Simulation summary

When Co4SiGe (space group #74) (using the Pd4SiGe cell parameters) is calculated with HSE06, the mean density of states in a window of roughly ±0.4 eV centred on E_F is 0.272 states/eV per atom, the spin polarization near the Fermi level is 20.41 % and the maximum local spin moment is 2.281 Bohr magnetons.

When Nb3S2 (space group #139) is calculated with rVV10, the mean density of states in a window of roughly ±0.4 eV centred on E_F is 0.576 states/eV per atom.

We ran r2SCAN on LaFeSi2 (space group C2/m) and found that its mean density of states in a window of roughly ±0.4 eV centred on E_F is 0.731 states/eV per atom.

We ran PBEsol on Ta4Zr3TiSi4 (space group #12) and found that its mean density of states in a window of roughly ±0.4 eV centred on E_F is 0.604 states/eV per atom, its Hill-averaged shear modulus G_H is 64.65 GPa, its VRH-averaged elastic modulus E is 172.0 GPa, its highest phonon frequency at q = 0 for the cell used in the calculation is 402.7 cm-1, its TaTiSi–TaZrSi mixing energy (I4/mmm endmembers as reference) is 5.819 meV atom⁻¹ and its Poisson's ratio (Hill) is 0.330.

When Cs4CuAu2Ag (space group #25) is calculated with r²SCAN+SOC, the mean density of states in a window of roughly ±0.4 eV centred on E_F is 0.247 states/eV per atom.

We ran HSE06 on HfTiW4 (space group F-43m) and found that its mean density of states in a window of roughly ±0.4 eV centred on E_F is 0.307 states/eV per atom and its highest phonon frequency at q = 0 for the cell used in the calculation is 280.4 cm-1.

We ran LDA on MgMo2S4 (space group #227) and found that its mean density of states in a window of roughly ±0.4 eV centred on E_F is 1.039 states/eV per atom.

When Ti2NbAlC2 (space group P63mc) is calculated with HSE06, the mean density of states in a window of roughly ±0.4 eV centred on E_F is 0.266 states/eV per atom.

We ran r2SCAN on Y3ZnAlIn (space group #139) and found that its mean density of states in a window of roughly ±0.4 eV centred on E_F is 0.519 states/eV per atom, its highest phonon frequency at q = 0 for the cell used in the calculation is 235.1 cm-1 and its Y3ZnAl2–Y3ZnIn2 mixing energy (P4/mmm endmembers as reference) is 10.59 meV atom⁻¹.

When FeAl (space group #221) is calculated with LDA, the mean density of states in a window of roughly ±0.4 eV centred on E_F is 1.231 states/eV per atom, the spin polarization near the Fermi level is -48.17 % and the maximum local spin moment is 0.652 Bohr magnetons. As measured, FeAl (Pm-3m) has an ordered moment of 0 μB (for Fe).

We ran r2SCAN on IrPdO4 (space group #65) and found that its mean density of states in a window of roughly ±0.4 eV centred on E_F is 0.358 states/eV per atom, its spin polarization near the Fermi level is 4.31 % and its maximum local spin moment is 0.503 Bohr magnetons.

We ran HSE06 on As4Se3O4 (space group #38) and found that its mean density of states in a window of roughly ±0.4 eV centred on E_F is 0.048 states/eV per atom.

When Sr2Ca2Ru4SiGe3 (space group #107) (under biaxial strain of +1.6% in the (001) plane) is calculated with PBEsol, the mean density of states in a window of roughly ±0.4 eV centred on E_F is 0.422 states/eV per atom, the strain energy per atom is 5.586 meV atom⁻¹ and the average in-plane normal stress (+ tensile, − compressive) is 2.687 GPa.

When HfMoGe (space group Pnma) (+1% biaxial strain in the (010) plane) is calculated with PBEsol, the mean density of states in a window of roughly ±0.4 eV centred on E_F is 0.474 states/eV per atom, the strain energy per atom is 2.764 meV atom⁻¹ and the average in-plane normal stress (+ tensile, − compressive) is 2.662 GPa.

We ran HSE06 on CrMo3Ru2 (space group #166) and found that its mean density of states in a window of roughly ±0.4 eV centred on E_F is 0.538 states/eV per atom, its Hill-averaged shear modulus G_H is 121.3 GPa, its VRH-averaged elastic modulus E is 317.9 GPa, its highest phonon frequency at q = 0 for the cell used in the calculation is 396.8 cm-1, its Cr2Ru–Mo2Ru mixing energy (Fd-3m endmembers as reference) is 6.043 meV atom⁻¹ and its Poisson's ratio (Hill) is 0.310.

When Mg5CdPt4Au2 (space group I4/mmm) is calculated with PBEsol, the mean density of states in a window of roughly ±0.4 eV centred on E_F is 0.251 states/eV per atom, the highest phonon frequency at q = 0 for the cell used in the calculation is 319.1 cm-1 and the Mg3Pt2Au–Cd3Pt2Au mixing energy (P4/mmm endmembers as reference) is 1.409 meV atom⁻¹.